We ran HSE06 on Zn4S2SeTe in Pm, No. 6 (uniaxial [100] strain of +1.6%, laterally clamped) and found that its theoretical band gap is 1.9 eV. When PbSnSi2O8 in Cmm2, No. 35 is calculated with HSE06, the theoretical band gap is 2.5 eV. We ran HISS on CuLiV4C2 in P-6m2, No. 187 and found that its theoretical band gap is 0.0 eV. We ran HSE06 on MnSnS4 in P2/m (+4.5% shear strain between [010] and [001]) (remark: doubtful) and found that its theoretical band gap is 0.4 eV. We ran r2SCAN on Au2IrCr in P4/mmm, No. 123 and found that its theoretical band gap is 0.0 eV. When AlB2P2As in I-4m2, No. 119 (+3% biaxial strain parallel to (100)) is calculated with revM11, the theoretical band gap is 5.6 eV. We ran r2SCAN on Ba4SeTe3 in Pmmm, No. 47 (-2.4% biaxial strain parallel to (001)) and found that its theoretical band gap is 1.9 eV. When CdZn3O4 in R3m is calculated with LDA, the theoretical band gap is 0.2 eV. Experimentally, CdZn3O4 (alloy, P63mc) has a band gap of 2.46 eV (film, near-band-edge luminescence). We ran r2SCAN on Ca2SrSe3 in P-3m1, No. 164 (with the lattice vectors of SrCa2S3) and found that its theoretical band gap is 2.2 eV. We ran HSE06 on ZnAuLa2 in Pm, No. 6 and found that its theoretical band gap is 0.0 eV. When Ga2In2STe3 in P3m1, No. 156 (+3% biaxial strain parallel to (0001)) is calculated with HSE06+D3(BJ), the theoretical band gap is 0.5 eV. When trizirconium tetranitride (Zr3N4) in R-3m, No. 166 is calculated with GW (G₀W₀@HSE06), the theoretical band gap is 1.8 eV. As measured, Zr3N4 (cubic (c-Zr3N4), I-43d) has a band gap of 1.6 eV. We ran vdW-DF2 on CuCoBaP2 in I-4m2, No. 119 and found that its theoretical band gap is 0.0 eV. We ran HSE06 on ZnLi3 in P4/mmm, No. 123 (remark: doubtful: it relaxed to a cell whose proportions differ from the given one's by over 8%) and found that its theoretical band gap is 0.0 eV. When Mg8Cu2AlZn in P422 (-0.5% uniaxial strain along [001]) is calculated with r2SCAN, the theoretical band gap is 0.0 eV. We ran HSE06 on AlGa2BAs4 in I-42m, No. 121 and found that its theoretical band gap is 1.7 eV. We ran HSE06 on LiAg2AsTe2Se2 in C2, No. 5 and found that its theoretical band gap is 0.9 eV. We ran HSE06 on GaCdSc2 in Fm-3m, No. 225 (with the lattice vectors of Sc2ZnGa) and found that its theoretical band gap is 0.0 eV. When Al8Ge in I4/mmm is calculated with HSE06, the theoretical band gap is 0.0 eV. We ran r2SCAN on In2PdNi in P4/mmm (on the lattice of Mg2PdNi) and found that its theoretical band gap is 0.0 eV. When K3InP2 in Ibam is calculated with r2SCAN, the theoretical band gap is 1.2 eV. When OsSb4 in C2221 is calculated with HISS+SOC, the theoretical band gap is 1.0 eV. When Al3NPAs in Imm2, No. 44 (-3% biaxial strain parallel to (001)) is calculated with PBEsol0, the theoretical band gap is 1.2 eV. We ran HSEsol on In2Ga3SbAs4 in R3m and found that its theoretical band gap is 0.0 eV.